Calculations on ε-TiH2 (ε_biax = -0.5% in the (110) plane) with revPBE (remark: without LO-TO splitting) yield a maximum zone-center phonon frequency (no LO-TO splitting) of 1318 cm⁻¹. With PBEsol, we obtain for Cs2ZrI6 (space group Fm-3m) (ε_biax = +1.6% in the (001) plane) (remark: without LO-TO splitting) a maximum zone-center phonon frequency (no LO-TO splitting) of 184 cm⁻¹. With LDA, we obtain for 2H-ZnS (remark: without LO-TO splitting) a maximum zone-center phonon frequency (no LO-TO splitting) of 351 cm⁻¹. Experimentally, ZnS (F-43m) has a highest zone-centre phonon of 277 cm⁻¹ (Raman scattering at room temperature). With MACE-MPA-0 (machine-learned potential), we obtain for hexagonal YSi2 (remark: without LO-TO splitting) a maximum zone-center phonon frequency (no LO-TO splitting) of 363 cm⁻¹. Calculations on GaBAs2 (space group R3m) with r²SCAN (remark: without LO-TO splitting) yield a maximum zone-center phonon frequency (no LO-TO splitting) of 645 cm⁻¹. Calculations on Sn3STe2 (space group P-3m1) (+2% uniaxial strain along [0001]) with PBEsol (remark: without LO-TO splitting) yield a maximum zone-center phonon frequency (no LO-TO splitting) of 177 cm⁻¹. With r²SCAN, we obtain for a two-dimensional (2D) nanosheet of TiS2 (remark: without LO-TO splitting) a maximum zone-center phonon frequency (no LO-TO splitting) of 392 cm⁻¹. Calculations on CoPdGeSi (space group P21) with PET-OMat-S (machine-learned potential) (remark: without LO-TO splitting) yield a maximum zone-center phonon frequency (no LO-TO splitting) of 367 cm⁻¹.